hexagonal GaS, relaxed from P63/mmc / GW (G₀W₀@PBE) / calculated band gap Eg: 2.4 eV [expt.: band gap 2.55 eV (derivative of transmittance and reflectance spectra)]
TiSTe (No. 187) / DFT-HSE06 / calculated band gap Eg: 0.0 eV
In2O3 (P3121) / GLLB-SC / calculated band gap Eg: 1.7 eV [expt.: In2O3 (Ia-3): band gap 2.7 eV (300 K, indirect)]
Pb3S2Se (No. 164), +1.5% uniaxial deformation along [11-20] / HSE06@PBE / calculated band gap Eg: 0.5 eV